First-principles data

Cu (space group #227)
functional: WC
mean atomic volume: 12.0 A^3/atom
measured: Cu (Fm-3m): volume 11.58 Å³/atom (diffraction)

ZrPtAs₂Cl₂ (space group #10), P = 3 GPa
functional: r2SCAN+D3(BJ)
density of states within about 0.2 eV of the Fermi energy: 0.351 states/eV per atom

Mg₄Ga₂O₇ (space group #194), P = 8 GPa
functional: r2SCAN+rVV10
calculated minimum vertical band gap: 3.657 eV

α-quartz SiO₂, under biaxial strain of -0.75% in the (112̄0) plane
functional: GGA-PBEsol
strain perpendicular to the (112̄0) plane: 0.145 %

ZrNbO4 (space group P-4m2)
functional: TPSS
density of states within about 0.2 eV of the Fermi energy: 0.648 states/eV per atom

PtCo₃SiGe₃ (space group #6)
functional: SevenNet-l3i5 (machine-learned potential)
bulk modulus B: 157 GPa

Sb₂S₃, ultrathin sheet
functional: PBE+D3
VBM depth below vacuum: 5.88 eV

β-Si₃N₄ (space group #176), biaxially strained by +2.25% in the (0001) plane, cell otherwise fixed
functional: GFN1-xTB (tight binding)
hole effective mass (harmonic mean over directions): 1.820 m₀
E_strain: 16.31 meV per atom
average in-plane stress (tensile positive): 9.800 GPa

Sb₃O₇F (space group #65)
functional: PET-OMat-S (machine-learned potential)
mean atomic volume: 12.4 A^3/atom

α-PbO
functional: PET-OMat-S+D3(BJ) (machine-learned potential)
softest optical mode frequency at q = 0 (negative if unstable): 80.10 cm^-1

IrNiCu₂ (space group #99)
functional: SevenNet-l3i5 (machine-learned potential)
ΔHf: 0.11 eV/atom

CsH2SbO4 (space group P21)
functional: mBJ
calculated bandgap energy: 4.87 eV